Computed values

crystal & space group & system & theory & remark & highest-frequency Γ mode without LO–TO splitting [cm-1] & measured \\
\hline
ordered Si$_{0.5}$Sn$_{0.5}$ & C2/c, no. 15 & biaxially strained by +1% in the (001) plane & GFN1-xTB (tight binding) & without LO-TO splitting & 508 & - \\
Ba$_{3}$Au$_{2}$O$_{6}$ & I4/mmm, no. 139 & - & GGA-PBEsol & without LO-TO splitting & 559 & - \\
ordered Ta$_{0.5}$Nb$_{0.5}$C & P$\bar{6}$m2, no. 187 & - & PET-OMat-S (machine-learned potential) & without LO-TO splitting & 662 & - \\
GaBNP & P3m1, no. 156 & - & GGA-PBEsol & without LO-TO splitting & 884 & - \\
B2NP & P-6m2 & - & GFN1-xTB (tight binding) & doubtful: it relaxed to a cell whose proportions differ from the given one's by over 8%; without LO-TO splitting & 1361 & - \\
WO3 & Pm-3m & +0.75% biaxial strain in the (110) plane & GGA-PBE & without LO-TO splitting & 566 & - \\
ordered ZrS$_{1.5}$Se$_{0.5}$ & Cm, no. 8 & - & GFN1-xTB (tight binding) & doubtful: it relaxed to a cell whose proportions differ from the given one's by over 8%; without LO-TO splitting & 340 & - \\
wurtzite magnesium telluride & - & biaxially strained by +0.75% in the (0001) plane & GGA-PBE & without LO-TO splitting & 251 & - \\
Pt2STe & - & sheet & PET-OMat-S (machine-learned potential) & without LO-TO splitting & 270 & - \\
2H-MoTe2 & P63/mmc & -1% biaxial strain in the (0001) plane & DFT-LDA & without LO-TO splitting & 294 & unstrained MoTe2 (P63/mmc): highest zone-centre phonon 290 cm⁻¹ (micro-Raman) \\
InAu$_{3}$Se$_{2}$ & Pmmm, no. 47 & - & PET-OMAD-S (machine-learned potential) & doubtful: it relaxed to a cell whose proportions differ from the given one's by over 8%; without LO-TO splitting & 212 & - \\
wurtzite cadmium telluride & P6$_{3}$mc, no. 186 & - & PET-MAD-S 1.6 (machine-learned potential) & without LO-TO splitting & 142 & CdTe (F-43m): highest zone-centre phonon 141 cm⁻¹ (Raman scattering) \\
rock-salt tin monotelluride & - & biaxially strained by -1% in the (001) plane & DFT-LDA & without LO-TO splitting & 48 & unstrained SnTe (rock salt, Fm-3m): zone-centre TO phonon 3.2 meV, or 25.8 cm⁻¹ (4 K) \\
SnZnTe$_{2}$ & P4/mmm, no. 123 & - & GGA-PBE & without LO-TO splitting & 96 & - \\
ordered Mg$_{0.5}$Zn$_{0.5}$O & P$\bar{4}$m2, no. 115 & biaxially strained by +2.4% in the (100) plane & rigid-ion Morse (force field) & without LO-TO splitting & 588 & - \\
MgAl$_{3}$B$_{8}$ & Pmmm, no. 47 & biaxially strained by +2.4% in the (001) plane & GGA-PBEsol & without LO-TO splitting & 950 & - \\
ilmenite-type LN & R$\bar{3}$, no. 148 & - & WC & without LO-TO splitting & 769 & highest zone-centre phonon 738 cm⁻¹ (powder, Raman scattering) \\
CsKPdF$_{6}$ & F$\bar{4}$3m, no. 216 & - & PET-OMAD-S+D3(BJ) (machine-learned potential) & without LO-TO splitting & 585 & - \\
B20 CoSi & P213 & - & GGA-PBE & without LO-TO splitting & 424 & highest zone-centre phonon 420 cm⁻¹ (single crystal, infrared reflectivity) \\
Sc$_{2}$PBr & P4/mmm, no. 123 & 4 GPa & PET-MAD-S 1.6 (machine-learned potential) & without LO-TO splitting & 223 & - \\
SrAuBi & P63/mmc & - & GGA-PBE & without LO-TO splitting & 119 & - \\
BaAl2HfO6 & Imm2 & - & MACE-MPA-0 (machine-learned potential) & without LO-TO splitting & 746 & - \\
wurtzite cadmium(II) sulfide & - & +2.25% shear deformation between [0001] and [1$\bar{1}$00] & CHGNet 0.3.0 (machine-learned potential) & without LO-TO splitting & 264 & CdS (F-43m): highest zone-centre phonon 246 cm⁻¹ (film, 4.1 nm, 100 K, in situ resonant Raman) \\
Nb$_{3}$CN$_{2}$ & P$\bar{3}$m1, no. 164 & - & PET-MAD-S 1.6 (machine-learned potential) & without LO-TO splitting & 598 & - \\
TiNbO$_{4}$ & P2$_{1}$, no. 4 & - & SevenNet-0 (machine-learned potential) & without LO-TO splitting & 656 & - \\
CsCl-type RuSi & Pm-3m & -4.5% uniaxial strain along [001], other dimensions held & RPBE & without LO-TO splitting & 259 & - \\
Al8P7As & Pmm2 & - & MACE-MPA-0 (machine-learned potential) & without LO-TO splitting & 460 & - \\
YSc & P$\bar{6}$m2, no. 187 & (0001) in-plane biaxial strain of +2.4%, no out-of-plane cell relaxation & GGA-PBEsol & without LO-TO splitting & 191 & - \\
LiCd$_{2}$ & P6/mmm, no. 191 & - & GGA-PBEsol & without LO-TO splitting & 215 & - \\
Cs2Co3N2S & P6/mmm & - & PET-OMat-S (machine-learned potential) & without LO-TO splitting & 715 & - \\
alpha-NiS & P63/mmc & -2.4% biaxial strain in the (0001) plane & r²SCAN & without LO-TO splitting & 298 & unstrained NiS (R3m): highest zone-centre phonon 370 cm⁻¹ (Raman) \\
KMnH$_{3}$ & Pm$\bar{3}$m, no. 221 & - & PET-OMat-S (machine-learned potential) & without LO-TO splitting & 998 & - \\